Calculated properties

Crystal  Space group  Case  experiment  Method  Remark  Result
3C-SiC  -  -  electron mobility 1000 cm²/(V s) (3C, low field), hole mobility 50 cm²/(V s) (β (cubic))  PBEsol on HSE06 bands with spin–orbit coupling  -  orientation-averaged electron mobility at 300 K 2051 cm² V⁻¹ s⁻¹; electron mobility along the stress direction at 300 K 2051 cm² V⁻¹ s⁻¹; mean transverse electron mobility (⊥ to the loading axis, 300 K) 2051 cm² V⁻¹ s⁻¹; isotropically averaged hole mobility (T = 300 K) 167.9 cm² V⁻¹ s⁻¹; longitudinal hole mobility μ_h (along the stress, T = 300 K) 167.9 cm² V⁻¹ s⁻¹; 300 K mobility of holes averaged over directions perpendicular to the stress 167.9 cm² V⁻¹ s⁻¹
alpha-Zr2N2S  -  (0001) in-plane biaxial strain of +1.5%  -  PBEsol on HSE06 bands with spin–orbit coupling  -  orientation-averaged electron mobility at 300 K 185.9 cm² V⁻¹ s⁻¹; average electron mobility in the strained plane at 300 K 219.9 cm² V⁻¹ s⁻¹; electron mobility perpendicular to the strained plane at 300 K 117.9 cm² V⁻¹ s⁻¹; isotropically averaged hole mobility (T = 300 K) 185.8 cm² V⁻¹ s⁻¹; in-plane averaged hole mobility μ_h (strained plane, T = 300 K) 172.9 cm² V⁻¹ s⁻¹; hole mobility perpendicular to the strained plane at 300 K 211.5 cm² V⁻¹ s⁻¹
B2NP  I-42d  (110) in-plane biaxial strain of +0.5%  -  PBEsol on HSE06 bands with spin–orbit coupling  -  orientation-averaged electron mobility at 300 K 673.7 cm² V⁻¹ s⁻¹; average electron mobility in the strained plane at 300 K 587.5 cm² V⁻¹ s⁻¹; electron mobility perpendicular to the strained plane at 300 K 846.2 cm² V⁻¹ s⁻¹; in-plane averaged hole mobility μ_h (strained plane, T = 300 K) 96.27 cm² V⁻¹ s⁻¹; hole mobility perpendicular to the strained plane at 300 K 114.5 cm² V⁻¹ s⁻¹
zinc-blende GaP  F-43m  -1% biaxial strain in the (001) plane  unstrained GaP (sphalerite, F-43m): hole mobility 150 cm²/(V s) (293 K); unstrained GaP (zincblende, F-43m): electron mobility 150 cm²/(V s) (300 K, intrinsic)  PBEsol on HSE06 bands with spin–orbit coupling  -  orientation-averaged electron mobility at 300 K 357.6 cm² V⁻¹ s⁻¹; average electron mobility in the strained plane at 300 K 290.9 cm² V⁻¹ s⁻¹; electron mobility perpendicular to the strained plane at 300 K 491.1 cm² V⁻¹ s⁻¹; isotropically averaged hole mobility (T = 300 K) 335.2 cm² V⁻¹ s⁻¹; in-plane averaged hole mobility μ_h (strained plane, T = 300 K) 348.2 cm² V⁻¹ s⁻¹; hole mobility perpendicular to the strained plane at 300 K 309.2 cm² V⁻¹ s⁻¹
ZnMgO2  R-3m  +1.6% [1-100] uniaxial strain  -  PBEsol on HSE06 bands with spin–orbit coupling  -  orientation-averaged electron mobility at 300 K 224.4 cm² V⁻¹ s⁻¹; electron mobility along the stress direction at 300 K 209.8 cm² V⁻¹ s⁻¹; mean transverse electron mobility (⊥ to the loading axis, 300 K) 231.6 cm² V⁻¹ s⁻¹
AlH3  R-3c  -  -  PBEsol on HSE06 bands with spin–orbit coupling  -  orientation-averaged electron mobility at 300 K 659.6 cm² V⁻¹ s⁻¹; basal-plane component of the electron mobility tensor at 300 K 462.6 cm² V⁻¹ s⁻¹; c-axis electron mobility μ_n (300 K) 1054 cm² V⁻¹ s⁻¹
wurtzite BP  -  -  BP (F-43m): electron mobility 120 cm²/(V s) (300 K, drift mobility, purest material), electron mobility 40 cm²/(V s) (300 K), hole mobility 70 cm²/(V s) (300 K); BP (adamantine, F-43m): hole mobility 500 cm²/(V s) (300 K, Hall mobility); BP (zincblende, F-43m): electron mobility 120 cm²/(V s) (300 K, drift mobility)  PBEsol on HSE06 bands with spin–orbit coupling  doubtful  orientation-averaged electron mobility at 300 K 3415 cm² V⁻¹ s⁻¹; basal-plane component of the electron mobility tensor at 300 K 2721 cm² V⁻¹ s⁻¹; c-axis electron mobility μ_n (300 K) 4803 cm² V⁻¹ s⁻¹; isotropically averaged hole mobility (T = 300 K) 1946 cm² V⁻¹ s⁻¹; in-plane (ab) hole mobility at 300 K 2098 cm² V⁻¹ s⁻¹
AlInPAs  P3m1  (0001) in-plane biaxial strain of -0.75%  -  PBEsol on HSE06 bands with spin–orbit coupling  -  orientation-averaged electron mobility at 300 K 192.4 cm² V⁻¹ s⁻¹; average electron mobility in the strained plane at 300 K 190.1 cm² V⁻¹ s⁻¹; electron mobility perpendicular to the strained plane at 300 K 197.0 cm² V⁻¹ s⁻¹; isotropically averaged hole mobility (T = 300 K) 206.4 cm² V⁻¹ s⁻¹; in-plane averaged hole mobility μ_h (strained plane, T = 300 K) 254.6 cm² V⁻¹ s⁻¹; hole mobility perpendicular to the strained plane at 300 K 109.8 cm² V⁻¹ s⁻¹
ZB GaAs  -  -  electron mobility 0.85 m²/(V s) (zinc blende, 298 K), hole mobility 400 cm²/(V s) (low field)  PBEsol on HSE06 bands with spin–orbit coupling  -  orientation-averaged electron mobility at 300 K 9116 cm² V⁻¹ s⁻¹; average electron mobility in the strained plane at 300 K 9116 cm² V⁻¹ s⁻¹; electron mobility perpendicular to the strained plane at 300 K 9116 cm² V⁻¹ s⁻¹; isotropically averaged hole mobility (T = 300 K) 399.9 cm² V⁻¹ s⁻¹; in-plane averaged hole mobility μ_h (strained plane, T = 300 K) 399.9 cm² V⁻¹ s⁻¹; hole mobility perpendicular to the strained plane at 300 K 399.9 cm² V⁻¹ s⁻¹
B3 BeTe  -  (001) in-plane biaxial strain of +0.8%  unstrained BeTe (zincblende, F-43m): hole mobility 20 cm²/(V s) (298 K)  PBEsol on HSE06 bands with spin–orbit coupling  -  orientation-averaged electron mobility at 300 K 506.4 cm² V⁻¹ s⁻¹; average electron mobility in the strained plane at 300 K 681.9 cm² V⁻¹ s⁻¹; electron mobility perpendicular to the strained plane at 300 K 155.3 cm² V⁻¹ s⁻¹; isotropically averaged hole mobility (T = 300 K) 673.6 cm² V⁻¹ s⁻¹; in-plane averaged hole mobility μ_h (strained plane, T = 300 K) 652.0 cm² V⁻¹ s⁻¹; hole mobility perpendicular to the strained plane at 300 K 716.7 cm² V⁻¹ s⁻¹
rock-salt MgSe  Fm-3m  +3% [110] uniaxial strain  -  PBEsol on HSE06 bands with spin–orbit coupling  -  orientation-averaged electron mobility at 300 K 132.4 cm² V⁻¹ s⁻¹; electron mobility along the stress direction at 300 K 164.7 cm² V⁻¹ s⁻¹; mean transverse electron mobility (⊥ to the loading axis, 300 K) 116.3 cm² V⁻¹ s⁻¹; isotropically averaged hole mobility (T = 300 K) 40.72 cm² V⁻¹ s⁻¹; longitudinal hole mobility μ_h (along the stress, T = 300 K) 11.10 cm² V⁻¹ s⁻¹; 300 K mobility of holes averaged over directions perpendicular to the stress 55.53 cm² V⁻¹ s⁻¹
zinc-blende GaSb  -  pressure: 8 GPa  GaSb (cubic, F-43m) at ambient pressure: electron mobility 4000 cm²/(V s) (300 K), hole mobility 850 cm²/(V s) (300 K)  PBEsol on HSE06 bands with spin–orbit coupling  -  orientation-averaged electron mobility at 300 K 413.6 cm² V⁻¹ s⁻¹; isotropically averaged hole mobility (T = 300 K) 1457 cm² V⁻¹ s⁻¹
wurtzite ZnO  P63mc  +2.25% [0001] uniaxial strain  ZnO (P63mc): electron mobility 190 cm²/(V s) (9e+16 carriers per cm³, 298 K, Hall mobility, n-type, before plasma treatment, van der Pauw)  PBEsol on HSE06 bands with spin–orbit coupling  -  orientation-averaged electron mobility at 300 K 320.2 cm² V⁻¹ s⁻¹; electron mobility along the stress direction at 300 K 299.8 cm² V⁻¹ s⁻¹; mean transverse electron mobility (⊥ to the loading axis, 300 K) 330.4 cm² V⁻¹ s⁻¹
B3 AlAs  -  +1.5% [001] uniaxial strain  unstrained AlAs (F-43m): hole mobility 100 cm²/(V s) (approximate); unstrained AlAs (cubic, F-43m): electron mobility 180 cm²/(V s) (300 K)  PBEsol on HSE06 bands with spin–orbit coupling  -  orientation-averaged electron mobility at 300 K 485.3 cm² V⁻¹ s⁻¹; electron mobility along the stress direction at 300 K 619.4 cm² V⁻¹ s⁻¹; mean transverse electron mobility (⊥ to the loading axis, 300 K) 418.2 cm² V⁻¹ s⁻¹; isotropically averaged hole mobility (T = 300 K) 235.9 cm² V⁻¹ s⁻¹; longitudinal hole mobility μ_h (along the stress, T = 300 K) 188.5 cm² V⁻¹ s⁻¹; 300 K mobility of holes averaged over directions perpendicular to the stress 259.6 cm² V⁻¹ s⁻¹
Zn2SeTe  P-4m2  (001) in-plane biaxial strain of -1.2%  -  PBEsol on HSE06 bands with spin–orbit coupling  -  orientation-averaged electron mobility at 300 K 866.8 cm² V⁻¹ s⁻¹; average electron mobility in the strained plane at 300 K 845.6 cm² V⁻¹ s⁻¹; electron mobility perpendicular to the strained plane at 300 K 909.0 cm² V⁻¹ s⁻¹; isotropically averaged hole mobility (T = 300 K) 204.4 cm² V⁻¹ s⁻¹; in-plane averaged hole mobility μ_h (strained plane, T = 300 K) 240.3 cm² V⁻¹ s⁻¹; hole mobility perpendicular to the strained plane at 300 K 132.5 cm² V⁻¹ s⁻¹
rock-salt BaTe  -  -  -  PBEsol on HSE06 bands with spin–orbit coupling  -  orientation-averaged electron mobility at 300 K 56.26 cm² V⁻¹ s⁻¹; average electron mobility in the strained plane at 300 K 56.26 cm² V⁻¹ s⁻¹; electron mobility perpendicular to the strained plane at 300 K 56.26 cm² V⁻¹ s⁻¹; isotropically averaged hole mobility (T = 300 K) 39.34 cm² V⁻¹ s⁻¹; in-plane averaged hole mobility μ_h (strained plane, T = 300 K) 39.34 cm² V⁻¹ s⁻¹; hole mobility perpendicular to the strained plane at 300 K 39.34 cm² V⁻¹ s⁻¹
ZnMg3O4  P4/mmm  -  -  PBEsol on HSE06 bands with spin–orbit coupling  -  orientation-averaged electron mobility at 300 K 243.9 cm² V⁻¹ s⁻¹; basal-plane component of the electron mobility tensor at 300 K 251.9 cm² V⁻¹ s⁻¹; c-axis electron mobility μ_n (300 K) 227.9 cm² V⁻¹ s⁻¹; average electron mobility in the strained plane at 300 K 251.9 cm² V⁻¹ s⁻¹; electron mobility perpendicular to the strained plane at 300 K 227.9 cm² V⁻¹ s⁻¹
w-BN  -  pressure: 5 GPa  BN (cubic, F-43m): hole mobility 500 cm²/(V s) (300 K, p-type, acceptor concentration 5e18 cm-3), hole mobility 500 cm²/(V s) (5e+18 carriers per cm³, Hall mobility, p-type); BN (cubic, F-43m) at ambient pressure: electron mobility 200 cm²/(V s) (300 K); BN (zincblende, F-43m): electron mobility 200 cm²/(V s) (n-type, highest achieved, donor density 6e16 cm-3)  PBEsol on HSE06 bands with spin–orbit coupling  -  orientation-averaged electron mobility at 300 K 2824 cm² V⁻¹ s⁻¹; basal-plane component of the electron mobility tensor at 300 K 2566 cm² V⁻¹ s⁻¹; c-axis electron mobility μ_n (300 K) 3340 cm² V⁻¹ s⁻¹; isotropically averaged hole mobility (T = 300 K) 528.6 cm² V⁻¹ s⁻¹; in-plane (ab) hole mobility at 300 K 591.9 cm² V⁻¹ s⁻¹; hole mobility along the c axis at 300 K 402.0 cm² V⁻¹ s⁻¹
PtS  P42/mmc  -  -  PBEsol on HSE06 bands with spin–orbit coupling  -  orientation-averaged electron mobility at 300 K 388.1 cm² V⁻¹ s⁻¹; basal-plane component of the electron mobility tensor at 300 K 262.5 cm² V⁻¹ s⁻¹; c-axis electron mobility μ_n (300 K) 639.3 cm² V⁻¹ s⁻¹; average electron mobility in the strained plane at 300 K 262.5 cm² V⁻¹ s⁻¹; electron mobility perpendicular to the strained plane at 300 K 639.3 cm² V⁻¹ s⁻¹
rutile GeO2  P42/mnm  -2.4% biaxial strain in the (001) plane  -  PBEsol on HSE06 bands with spin–orbit coupling  -  orientation-averaged electron mobility at 300 K 424.7 cm² V⁻¹ s⁻¹; average electron mobility in the strained plane at 300 K 369.8 cm² V⁻¹ s⁻¹; electron mobility perpendicular to the strained plane at 300 K 534.6 cm² V⁻¹ s⁻¹
sphalerite ZnSe  -  (001) in-plane biaxial strain of +2.25%  ZnSe (F-43m): hole mobility 28 cm²/(V s) (300 K, undoped); unstrained ZnSe (F-43m): electron mobility 600 cm²/(V s) (295 K)  PBEsol on HSE06 bands with spin–orbit coupling  -  orientation-averaged electron mobility at 300 K 757.9 cm² V⁻¹ s⁻¹; average electron mobility in the strained plane at 300 K 757.2 cm² V⁻¹ s⁻¹; electron mobility perpendicular to the strained plane at 300 K 759.2 cm² V⁻¹ s⁻¹; isotropically averaged hole mobility (T = 300 K) 103.4 cm² V⁻¹ s⁻¹; in-plane averaged hole mobility μ_h (strained plane, T = 300 K) 84.32 cm² V⁻¹ s⁻¹; hole mobility perpendicular to the strained plane at 300 K 141.4 cm² V⁻¹ s⁻¹
zinc-blende CdS  F-43m  -  electron mobility 20 cm²/(V s) (sphalerite); CdS (wurtzite, P63mc): hole mobility 50 cm²/(V s) (300 K)  PBEsol on HSE06 bands with spin–orbit coupling  -  orientation-averaged electron mobility at 300 K 383.9 cm² V⁻¹ s⁻¹; isotropically averaged hole mobility (T = 300 K) 29.18 cm² V⁻¹ s⁻¹
AlBP2  P-4m2  +1% [100] uniaxial strain  -  PBEsol on HSE06 bands with spin–orbit coupling  doubtful  orientation-averaged electron mobility at 300 K 232.2 cm² V⁻¹ s⁻¹; electron mobility along the stress direction at 300 K 248.0 cm² V⁻¹ s⁻¹; mean transverse electron mobility (⊥ to the loading axis, 300 K) 224.2 cm² V⁻¹ s⁻¹; isotropically averaged hole mobility (T = 300 K) 467.4 cm² V⁻¹ s⁻¹; longitudinal hole mobility μ_h (along the stress, T = 300 K) 59.82 cm² V⁻¹ s⁻¹; 300 K mobility of holes averaged over directions perpendicular to the stress 671.2 cm² V⁻¹ s⁻¹
AlInScN3  P3m1  +3% [0001] uniaxial strain  -  PBEsol on HSE06 bands with spin–orbit coupling  -  orientation-averaged electron mobility at 300 K 182.1 cm² V⁻¹ s⁻¹; electron mobility along the stress direction at 300 K 182.3 cm² V⁻¹ s⁻¹; mean transverse electron mobility (⊥ to the loading axis, 300 K) 182.0 cm² V⁻¹ s⁻¹; isotropically averaged hole mobility (T = 300 K) 59.34 cm² V⁻¹ s⁻¹; longitudinal hole mobility μ_h (along the stress, T = 300 K) 36.72 cm² V⁻¹ s⁻¹; 300 K mobility of holes averaged over directions perpendicular to the stress 70.65 cm² V⁻¹ s⁻¹